Benchmark for LuSF (R-3m)

### Volume
| source | value | notes |
|---|---|---|
| experiment | 18.72 Å³/atom | diffraction |
| PET-OMat-S (machine-learned potential) | 18.38 Å³/atom | calculated |
| r2SCAN+D3(BJ)-ATM | 18.13 Å³/atom | calculated |
| SevenNet-l3i5 (machine-learned potential) | 18.38 Å³/atom | calculated |
| PBEsol | 17.93 Å³/atom | calculated |
| PBE | 18.74 Å³/atom | calculated |
| HSE06 | 18.55 Å³/atom | calculated |
| r2SCAN | 18.3 Å³/atom | calculated |
| WC | 18 Å³/atom | calculated |

### Lattice constant c
| source | value | notes |
|---|---|---|
| experiment | 24.629 Å | diffraction |
| r2SCAN | 24.84 Å | calculated |
| PBEsol | 24.7 Å | calculated |
| HSE06 | 24.94 Å | calculated |

### Lattice constant a
| source | value | notes |
|---|---|---|
| experiment | 3.975 Å | diffraction |
| r2SCAN | 3.913 Å | calculated |
| PBEsol | 3.89 Å | calculated |
| HSE06 | 3.932 Å | calculated |